Formula & Space group & Case & Functional & Remark & Result & measured \\
\hline
In2Ga2GeO8 & C2/m & -1% biaxial strain in the (001) plane & HSE06@PBE & - & calculated electronic band gap 3.41 eV & - \\
Co4 Hf1 In4 Pt4 Zr3 & P-43m & parallel spin alignment & mBEEF & - & calculated electronic band gap 0.00 eV & - \\
Cl6 Nb1 V1 & Fm-3m & - & LDA+U & - & N(E) within ~0.2 eV of E$_F$ 0.459 states/eV per atom; spin polarization near E$_F$ -99.65 %; maximum spin magnetic moment on a single atom 2.482 μ_B & - \\
Al2 Se1 Te1 Zr2 & P4mm & - & HSE06 & doubtful: it includes the strain energy of another functional's geometry & ΔH$_f$ -0.35 eV/atom & - \\
As1 B4 P3 & R3m & - & PBEsol & - & low-frequency dielectric constant 9.6 & - \\
Cs1 Fe1 H6 Rb1 Zn1 & P3m1 & - & PBEsol & - & G$_H$ 15.93 GPa; Hill-averaged Young's modulus 40.14 GPa; C$_{11}$ 40.34 GPa; C$_{12}$ 17.35 GPa; C$_{13}$ 0.97 GPa & - \\
Bi4 S3 Te3 & Cm & - & PET-OMAD-S+D3(BJ) (machine-learned potential) & without LO-TO splitting & top zone-centre optical mode 245 cm^-1 & - \\
Ba2MnGa2O6 & R-3m & at 5 GPa & TASK & - & net magnetic moment μ 0.27 μB/atom & - \\
Po1 Zr1 & P6$_3$/mmc & - & PBEsol & - & G$_H$ 51.62 GPa; Hill-averaged Young's modulus 129.2 GPa; C$_{11}$ 133.9 GPa; C$_{12}$ 42.93 GPa; C$_{13}$ 69.37 GPa; C$_{33}$ 160.9 GPa & - \\
VO2 & Cmcm & - & PBEsol & - & cell volume per atom 11.5 Å3/atom & VO2 (P21/c): volume 9.84 Å³/atom (diffraction) \\
Al2 C2 Ta1 Ti3 & P3m1 & +0.75% equibiaxial strain in (10-10) & r²SCAN & - & cell volume per atom 14.1 Å3/atom & - \\
TiV5 & Cmmm & - & r²SCAN & - & Debye temperature from elastic constants 333.4 K & - \\
Be1 Pb4 S3 Se2 & I4/mmm & - & PET-OMAD-S (machine-learned potential) & doubtful: the cell is unstable against strain in DFT & C$_{11}$ 59.84 GPa; C$_{12}$ 34.70 GPa; C$_{13}$ 6.21 GPa; C$_{33}$ 61.72 GPa; C$_{44}$ -3.87 GPa & - \\
HfVSb & I4/mmm & - & WC & - & N(E) within ~0.2 eV of E$_F$ 0.572 states/eV per atom & - \\
Ni1 P3 Sn2 & Cm & - & PET-OMat-S (machine-learned potential) & - & G$_H$ 25.25 GPa; Hill-averaged Young's modulus 67.31 GPa; Hill-averaged Poisson ratio 0.333; polycrystalline longitudinal sound velocity 4.575 km s⁻¹; polycrystalline transverse sound velocity 2.290 km s⁻¹; Debye temperature from elastic constants 271.5 K & - \\
B1 yttrium(III) nitride & - & -1.5% equibiaxial strain in (111) & RS-DDH & - & calculated E$_g$ (direct) 1.175 eV & unstrained YN (Fm-3m): smallest direct gap 1.45 eV (powder, optical absorption edge) \\